Calculated properties

Q: What does HISS give for BeCdSe2(100) surface [Pna2_1, no. 33] (d_slab = 10.1 Å)?
A: The calculated smallest valence-to-conduction band gap at the same k-point is 3.312 eV.

Task: estimate the DFT-HSE06 result for the (010) surface of Rb2CaSn2Se4 [C2/m] (4.2 Å film).
Answer: calculated smallest valence-to-conduction band gap at the same k-point 1.831 eV

Q: What does HSE06+D3 give for lizardite (Mg3H4Si2O9) [P31m, no. 157]?
A: The calculated smallest valence-to-conduction band gap at the same k-point is 6.293 eV.

Task: estimate the DFT-r2SCAN result for Ag3PTe4(100) surface [Pmn2_1, no. 31] (d_slab = 4.3 Å).
Answer: calculated smallest valence-to-conduction band gap at the same k-point 0.639 eV

Task: estimate the GW (G₀W₀@r2SCAN) result for a 2D sheet of W2S3Te [C2/m, no. 12] (2 ML).
Answer: calculated smallest valence-to-conduction band gap at the same k-point 2.210 eV

Task: estimate the HSE03 result for LiZnCl3 [Cmc2_1, no. 36].
Answer: calculated smallest valence-to-conduction band gap at the same k-point 5.643 eV

Task: estimate the rVV10 result for a 2D sheet of ScBr2I [C2/m, no. 12] (layer number N = 1).
Answer: calculated smallest valence-to-conduction band gap at the same k-point 2.473 eV

Task: estimate the DFT-HSE06 result for BaO3(010) surface [Aea2, no. 41] (d_slab = 14.3 Å).
Answer: calculated smallest valence-to-conduction band gap at the same k-point 4.293 eV

Task: estimate the DFT-PBEsol result for SiS2(100) surface [Pna2_1, no. 33] (d_slab = 11.7 Å).
Answer: calculated smallest valence-to-conduction band gap at the same k-point 1.442 eV

Task: estimate the HSE06+D3(BJ) result for Ti2Pt3Se10 [C2/m, no. 12].
Answer: calculated smallest valence-to-conduction band gap at the same k-point 0.551 eV

Q: What does HSE12s give for the (010) surface of Bi3AsSe3 [P21/m] (4.2 Å film)?
A: The calculated smallest valence-to-conduction band gap at the same k-point is 1.298 eV.

Task: estimate the TM result for CoI3 [R-3, no. 148].
Answer: calculated smallest valence-to-conduction band gap at the same k-point 0.973 eV

Task: estimate the HSE12 result for Sr2SbBr(11-20) surface [R-3m, no. 166] (d_slab = 7.1 Å).
Answer: calculated smallest valence-to-conduction band gap at the same k-point 1.097 eV

Q: What does DFT-HSE06 give for Rb2TeCl6(101) surface [I4/m, no. 87] (d_slab = 5.9 Å)?
A: The calculated smallest valence-to-conduction band gap at the same k-point is 3.880 eV.

Task: estimate the HISS+SOC result for Rb4KF5(100) surface [I4/mmm, no. 139] (d_slab = 3.9 Å).
Answer: calculated smallest valence-to-conduction band gap at the same k-point 7.204 eV

Q: What does DFT-r2SCAN give for BeCdSn2As4(100) surface [I-4, no. 82] (d_slab = 8.7 Å)?
A: The calculated smallest valence-to-conduction band gap at the same k-point is 0.836 eV.

Task: estimate the DFT-HSE06 result for CsO3Br(11-20) surface [R3m, no. 160] (d_slab = 6.4 Å).
Answer: calculated smallest valence-to-conduction band gap at the same k-point 6.297 eV

Q: What does DFT-HSE06 give for InAlO3 [Pnma]?
A: The calculated smallest valence-to-conduction band gap at the same k-point is 4.210 eV.

Q: What does DFT-r2SCAN give for SrCu2Se2 [P-3m1, no. 164]?
A: The calculated smallest valence-to-conduction band gap at the same k-point is 0.946 eV.

Task: estimate the HSEsol result for a 2D sheet of BSe [P-3m1, no. 164] (3 ML).
Answer: calculated smallest valence-to-conduction band gap at the same k-point 3.854 eV and reciprocal of the direction-averaged inverse hole effective mass 9.111 mₑ

Q: What does DFT-PBEsol give for AgAlTe2(010) surface [Pmn2_1, no. 31] (d_slab = 8.8 Å)?
A: The calculated smallest valence-to-conduction band gap at the same k-point is 0.693 eV.
In experiments on bulk AgAlTe2 (chalcopyrite, I-42d), the band gap is 2.2 eV.

Task: estimate the HSE06+D3 result for a 2D sheet of Hf2ZrS4Te2 [C2/m, no. 12] (2 ML).
Answer: calculated smallest valence-to-conduction band gap at the same k-point 0.775 eV

Task: estimate the DFT (LDA) result for TlGaSe2(100) surface [I4/mcm, no. 140] (d_slab = 8.0 Å).
Answer: calculated smallest valence-to-conduction band gap at the same k-point 0.908 eV

Task: estimate the DFT-HSE06 result for Ba2InO3F(100) surface [P4/nmm, no. 129] (d_slab = 4.2 Å).
Answer: calculated smallest valence-to-conduction band gap at the same k-point 3.082 eV

Task: estimate the HSEsol result for ScInAl2N4 [P3m1].
Answer: calculated smallest valence-to-conduction band gap at the same k-point 2.799 eV

Task: estimate the TASK result for the (101) surface of Tl2SeI4 [I4/mmm] (11.7 Å film).
Answer: calculated smallest valence-to-conduction band gap at the same k-point 2.087 eV

Task: estimate the HSEsol result for InAl2P2As [Cm, no. 8].
Answer: calculated smallest valence-to-conduction band gap at the same k-point 2.294 eV

Task: estimate the DFT-HSE06 result for CdZn4SeTe4 [Imm2, no. 44].
Answer: calculated smallest valence-to-conduction band gap at the same k-point 1.902 eV

Q: What does rVV10 give for a sheet of AlPS4 [C2/m] (3 layers)?
A: The calculated smallest valence-to-conduction band gap at the same k-point is 1.888 eV.

Q: What does HSE06+D3 give for a 2D sheet of InGa3Se4 [P2/m, no. 10] (layer number N = 1)?
A: The calculated smallest valence-to-conduction band gap at the same k-point is 2.741 eV.

Task: estimate the HSE06+D3(BJ) result for a 2D sheet of HfZrSe2Te2 [Pm, no. 6] (2 ML).
Answer: calculated smallest valence-to-conduction band gap at the same k-point 0.379 eV

Q: What does DFT-HSE06 give for the (100) surface of CdZn4S5 [Imm2] (7.7 Å film)?
A: The calculated smallest valence-to-conduction band gap at the same k-point is 3.336 eV.
When CdZn4S5 (alloy, F-43m) is measured, the band gap is 3.25 eV (film, 190 nm, optical absorption).